{"compound": "ReSSe", "space_group": "P-3m1", "system": "+1% biaxial strain in the (0001) plane", "method": "PBE+D3(BJ)", "V/N [Å³/atom]": 18}
{"compound": "Sr2CaZr2O7", "space_group": "I4mm", "method": "PBE", "V/N [Å³/atom]": 15}
{"compound": "Hf3Ru3BiAs2", "space_group": "P3", "system": "+1.5% biaxial strain in the (0001) plane", "method": "PBEsol", "V/N [Å³/atom]": 17}
{"compound": "AlGaSb2", "space_group": "P-4m2", "method": "PET-OMAD-S (machine-learned potential)", "V/N [Å³/atom]": 29}
{"compound": "Cs3KRb2Cl3Br3", "space_group": "Cmm2", "system": "+2.4% biaxial strain in the (010) plane", "method": "PBE", "V/N [Å³/atom]": 37}
{"compound": "CdZn3O4", "space_group": "P-43m", "method": "SevenNet-0 (machine-learned potential)", "V/N [Å³/atom]": 13}
{"compound": "Cd2STe", "space_group": "P-4m2", "method": "LDA", "V/N [Å³/atom]": 29}
{"compound": "GaSbSe3", "space_group": "Immm", "method": "MACE-MPA-0 (machine-learned potential)", "V/N [Å³/atom]": 25}
{"compound": "In2NAs", "space_group": "R3m", "system": "-1% uniaxial strain along [0001]", "method": "r²SCAN", "V/N [Å³/atom]": 21}
{"compound": "MgLaLuO4", "space_group": "I4mm", "method": "MACE-MPA-0 (machine-learned potential)", "V/N [Å³/atom]": 13}
{"compound": "EuAgAs", "space_group": "P6_3/mmc", "method": "PET-OMat-S (machine-learned potential)", "V/N [Å³/atom]": 24, "observed": "volume 23.86 Å³/atom (diffraction)"}
{"compound": "InGaNAs", "space_group": "R3m", "system": "+2.4% biaxial strain in the (0001) plane", "method": "PET-MAD-S 1.6 (machine-learned potential)", "V/N [Å³/atom]": 20}
{"compound": "fluorite-type CoSi2", "space_group": "Fm-3m", "system": "+1% uniaxial strain along [111]", "method": "LDA", "V/N [Å³/atom]": 12, "observed": "unstrained CoSi2 (Fm-3m): volume 12.87 Å³/atom (diffraction)"}
{"compound": "Hf3Si3N8", "space_group": "P-6", "method": "MACE-MPA-0+D3(BJ) (machine-learned potential)", "V/N [Å³/atom]": 13}
{"compound": "NaRhO2", "space_group": "R-3m", "method": "WC", "V/N [Å³/atom]": 13}
{"compound": "niobium dioxide (NbO2)", "space_group": "Pa-3", "method": "rVV10", "V/N [Å³/atom]": 11, "observed": "NbO2 (I41/a): volume 11.72 Å³/atom (diffraction)"}